- ZnPtHfMg (No. 216): DFT-LDA bulk modulus 146 GPa
- FeSi-type AlPt: r²SCAN+rVV10 theoretical energy band gap 0.0 eV [expt.: band gap 0 eV (cubic chiral B20 (FeSi type), metallic, no gap)]
- Al2Pt3La (No. 191), strained +2.25% in shear between [0001] and [11-20]: PET-OMAD-S (machine-learned potential) frequency of the lowest Γ-point optical mode (negative values denote imaginary frequencies) -36.22 1/cm
- LiTiNO (P-6m2), on the lattice of LiHfNO: r2SCAN meta-GGA mean nearest-neighbour distance 2.083 angstrom, ⟨d⟩ from the Ti site to its 5 NNs 2.085 angstrom